First-principles data

* SnMn₂BaO₆ [P4/mmm], pressurized to 6 GPa: PBEsol D(E) averaged from about 0.2 eV below to about 0.2 eV above EF 0.258 states/eV per atom, spin polarisation of the electronic states near the Fermi level 58.72 %, largest on-site spin moment 2.810 μB
* MoNbTi₂N₄ [P3m1], under uniaxial strain of +1% in the [1-100] direction, other dimensions fixed: PBE D(E) averaged from about 0.2 eV below to about 0.2 eV above EF 0.661 states/eV per atom, E(ε) − E(0) 1.368 meV per atom, uniaxial stress (tension positive) 4.566 GPa
* Zn₂SbBr [P3m1]: PBEsol cell length a 4.363 Å, c-axis lattice parameter 6.793 Å, mass per unit volume 4.928 g/cc, average nearest-neighbor distance 2.583 Å
* rutile (titanium(IV) oxide): GW (G0W0@PBEsol) calculated band gap 3.2 eV [expt.: band gap = 3.0 eV (rutile)]
* HfZr2TiO8 [P-42m], -1.5% biaxial strain in the (001) plane: PBEsol (remark: doubtful) electron effective mass m* 2.23 m_0
* MoNbTaP₃ [R3]: AM05 D(E) averaged from about 0.2 eV below to about 0.2 eV above EF 0.415 states/eV per atom
* Co5Cu [P-62m], +1.2% uniaxial strain along [1-100]: vdW-DF2 D(E) averaged from about 0.2 eV below to about 0.2 eV above EF 0.718 states/eV per atom, spin polarisation of the electronic states near the Fermi level -60.95 %, largest on-site spin moment 1.598 μB
* Al₅Ru₃Mo₃ [Cm], (001) in-plane biaxial strain of +1.2%: PBEsol average volume per atom 15 Å^3/atom
* HfSnTe4 [P3m1]: r²SCAN (remark: doubtful: it includes the strain energy of another functional's geometry) formation energy -0.5 eV/atom
* Zn₂As₂O₇ (zinc pyroarsenate) [C2/m]: PET-OMat-S (machine-learned potential) average volume per atom 12 Å^3/atom [expt.: Zn2As2O7 (C2/c): volume = 12.13 Å³/atom (240 K, diffraction)]
* VMoGeSi3 [Amm2], at 1.5 GPa: r²SCAN average volume per atom 13 Å^3/atom
* TaWMoN3 [R3]: PBEsol average volume per atom 10 Å^3/atom